First-principles data

SnSi2 (space group P6/mmm, no. 191)
functional: GFN1-xTB (tight binding)
remark: doubtful: it relaxed to a cell whose proportions differ from the given one's by over 8%
volume: 17.1 Å³/atom

Fe3CoPdNi7 (space group Pmm2)
functional: EAM (force field)
volume: 11.5 Å³/atom

Cr2Tl (space group I4/mmm), -1.5% biaxial strain in the (001) plane
functional: GGA-PBEsol
volume: 14.6 Å³/atom

vacancy-ordered double perovskite Cs2SnCl6 (space group Fm-3m), +2% biaxial strain in the (001) plane
functional: GGA-PBE
volume: 35.1 Å³/atom
experiment: unstrained Cs2SnCl6 (Fm-3m): volume 30.78 Å³/atom (diffraction)

Al3PAs2 (space group Cc, no. 9)
functional: GGA-PBEsol
volume: 22.1 Å³/atom

Ga2NAs (space group R3m, no. 160)
functional: r²SCAN
volume: 16.8 Å³/atom

ordered Sn0.25Ge0.125Si0.625 (space group Cmm2, no. 35)
functional: GGA-PBEsol
volume: 23.6 Å³/atom

MnLaSi2 (space group Cmcm, no. 63), -2% (010) biaxial strain
functional: GGA-PBEsol
volume: 17.5 Å³/atom
experiment: unstrained MnLaSi2 (Cmcm): volume 18.86 Å³/atom (293 K, diffraction)

Mg3CTe (space group Pm-3m, no. 221), -0.8% (001) biaxial strain
functional: PBEsol+D3(BJ)
volume: 17.2 Å³/atom

TaBiCs4Cl12 (space group R-3m, no. 166)
functional: GGA-PBE
volume: 37.4 Å³/atom

WO3 (space group Pm-3m, no. 221), -1% (001) biaxial strain
functional: r²SCAN
volume: 13.5 Å³/atom
experiment: unstrained WO3 (P21/c): volume 13.24 Å³/atom (diffraction)

Ir3RuO8 (space group Cmmm, no. 65)
functional: SCAN
volume: 10.5 Å³/atom